formula, symmetry, method, result, experiment
ilmenite TiNiO3, No. 148, rev-vdW-DF2, mean atomic volume 10.0 Å3/atom, volume 10.11 Å³/atom (diffraction)
naquite (FeSi), -, BEEF-vdW, formation energy from the elements -0.44 eV/atom, formation enthalpy -76.9 kJ/mol (298 K)